Compound  Symmetry  Case  Method  Remark  Result  lab value
IrRhIn$_2$  P4/mmm  -  LDA  -  V/N 16.2 Å^3/atom  -
RuTe2  Pa-3  at 1 GPa  HSE06  -  calculated band gap 0.72 eV  RuTe2 (Pa-3) at ambient pressure: band gap 0.39 eV (single crystal, optical absorption)
ordered Sc$_{0.8}$Ga$_{0.2}$N  I4/m  -  PBEsol  -  frequency of the lowest Γ-point optical mode (negative values denote imaginary frequencies) 102.0 cm⁻¹; mean high-frequency relative permittivity 10.67; isotropically averaged refractive index n(λ → ∞) 3.267  -
CoAl4  I4/mmm  +2.25% shear strain between [110] and [001]  PBEsol+DMFT  -  maximum long-time d-shell magnetic moment in the paramagnetic phase 0.129 Bohr magnetons; largest instantaneous d-shell magnetic moment 1.297 Bohr magnetons; m*/m$_{band}$ 1.175  -
BaMgAg  P-6m2  -  r2SCAN  -  calculated band gap 0.00 eV  -
Ta$_3$Mn$_3$Ir$_3$Al$_2$Tl  Imm2  (001) biaxial strain, ε$_∥$ = -2.25%, ε$_⊥$ = 0  r²SCAN+rVV10+SOC  -  ΔE vs. the undeformed cell 27.48 meV per atom; mean in-plane stress σ$_∥$ (positive = tensile) -14.22 GPa  -
CsHO  Cmc2$_1$  -  HSE06  -  calculated band gap 5.25 eV  -
NbPd$_6$Zn  P4/mmm  -  r2SCAN  -  mass density 11.10 g/cm³; mean nearest-neighbour distance 2.750 Å; cell parameter a 3.927 Å; cell parameter along the c axis 7.733 Å; mean distance d$_{avg}$ of the 12 nearest atoms from the Nb site 2.756 Å  -
MgK$_2$ZnF$_6$  Fm$\bar{3}$m  -  SevenNet-l3i5 (machine-learned potential)  -  V/N 13.7 Å^3/atom  -
Au  R$\bar{3}$m  -  HSE06  doubtful  average v$_F$ 15.48 10⁵ m/s  -
HfAu$_2$  I4/mmm  -  LDA  -  N(E) within ~0.2 eV of E$_F$ 0.470 states/eV per atom; average v$_F$ 3.013 10⁵ m/s  -
LaScGa$_4$  P6/mmm  -  r²SCAN+SOC  -  V/N 20.3 Å^3/atom  -
chalcopyrite ZnSnAs2  I-42d  -  optPBE-vdW  -  V/N 26.7 Å^3/atom  volume 25.04 Å³/atom (diffraction)
Ca$_4$La$_3$YZn$_4$  Cm  -  r2SCAN  -  N(E) within ~0.4 eV of E$_F$ 0.918 states/eV per atom; frequency of the highest optical mode at Γ in the computed cell 191.4 cm⁻¹; enthalpy of mixing ΔH$_{mix}$ from the I4mm end members CaLaZn and CaYZn 8.173 meV per atom  -
BaSr$_3$Ni$_4$Si$_4$  I4mm  +2.25% (100) biaxial strain  PBEsol  without LO-TO splitting  maximum zone-center phonon frequency (no LO-TO splitting) 356 cm⁻¹  -
Pb$_3$Zn$_3$Te$_5$Se  Cm  -  PET-OMAD-S (machine-learned potential)  doubtful: it includes the strain energy of another functional's geometry  formation enthalpy -0.22 eV atom⁻¹  -